DFT results

[optPBE-vdW] Ta4RhAu3 (I4/mmm): electronic density of states near the Fermi level (within about 0.2 eV) = 0.653 states/eV per atom
[WC] SrNi2As2 (I4/mmm), -1.5% biaxial strain in the (100) plane: electronic density of states near the Fermi level (within about 0.2 eV) = 0.522 states/eV per atom
[LDA] AsGa4N3 (#156), under uniaxial strain of +3% in the [1-100] direction: electronic density of states near the Fermi level (within about 0.2 eV) = 0.090 states/eV per atom
[PBEsol] CHf2In MAX phase, at 8 gigapascals: electronic density of states near the Fermi level (within about 0.2 eV) = 0.241 states/eV per atom
[r2SCAN] CdTaN2 (I41/amd): electronic density of states near the Fermi level (within about 0.2 eV) = 0.451 states/eV per atom
[LDA] BaCu2Ga2 (I4/mmm): electronic density of states near the Fermi level (within about 0.2 eV) = 0.504 states/eV per atom
[PBEsol] AsIn4P3 (#221), under uniaxial strain of +2% in the [110] direction: electronic density of states near the Fermi level (within about 0.2 eV) = 0.565 states/eV per atom, strain energy = 1.855 meV atom⁻¹, applied uniaxial stress (σ > 0 for tension) = 1.461 GPa
[LAK] Zr6GaZn (P-6m2): electronic density of states near the Fermi level (within about 0.2 eV) = 0.983 states/eV per atom
[MS-B86bl] PtTa (#129): electronic density of states near the Fermi level (within about 0.2 eV) = 0.449 states/eV per atom, Fermi-surface average of v_F = 5.714 10⁵ m/s
[LDA] NiSi4TiZr2 (#6): electronic density of states near the Fermi level (within about 0.2 eV) = 0.488 states/eV per atom
[optB86b-vdW] Al2Mg2Sr (#139), keeping the SrMg2In2 lattice: electronic density of states near the Fermi level (within about 0.2 eV) = 0.503 states/eV per atom
[PBEsol] rock-salt HfN (Fm-3m), -1% biaxial strain in the (111) plane: electronic density of states near the Fermi level (within about 0.2 eV) = 0.295 states/eV per atom, Fermi-surface average of v_F = 11.02 10⁵ m/s, Drude ħω_p (rms average over x, y and z) = 9.308 eV, unscreened plasma energy in the basal plane = 9.296 eV, c-axis unscreened plasma energy = 9.333 eV, ⟨ρλ⟩ (orientational average) = 6.533 10⁻¹⁶ Ω m²; vs measured: HfN (Fm-3m): plasma energy = 8.01 eV (film, 295 K, Drude-Lorentz fit to published optical spectra)
[r2SCAN] AuIrSn4 (#123): electronic density of states near the Fermi level (within about 0.2 eV) = 0.338 states/eV per atom, Drude ħω_p (rms average over x, y and z) = 5.156 eV, unscreened plasma energy in the basal plane = 4.889 eV, c-axis unscreened plasma energy = 5.653 eV, ⟨ρλ⟩ (orientational average) = 16.15 10⁻¹⁶ Ω m², resistivity–mean free path product in the basal plane = 17.91 10⁻¹⁶ Ω m²
[HSE06] MoP (P-6m2), +1.2% shear strain between [11-20] and [0001]: electronic density of states near the Fermi level (within about 0.2 eV) = 0.288 states/eV per atom, Fermi-surface average of v_F = 7.879 10⁵ m/s, strain energy = 1.213 meV atom⁻¹, shear stress τ = 2.303 GPa
[vdW-DF-cx] NiAs-type SnCu (P63/mmc): electronic density of states near the Fermi level (within about 0.2 eV) = 0.332 states/eV per atom, Fermi-surface average of v_F = 11.59 10⁵ m/s
[optB88-vdW] SrTi2C2 (I4/mmm): electronic density of states near the Fermi level (within about 0.2 eV) = 0.458 states/eV per atom